As6Be2Ca3O20Si2Ti in P-3c1 by r²SCAN -> V/N 14 Å³ per atom [expt.: volume 13.45 Å³/atom (diffraction)]
Au2CuHf in Pmmn by r²SCAN -> V/N 17 Å³ per atom
CaY2Pt9 in R-3m by r²SCAN -> V/N 18 Å³ per atom
Sc6Mg2C in Fm-3m by r²SCAN -> V/N 22 Å³ per atom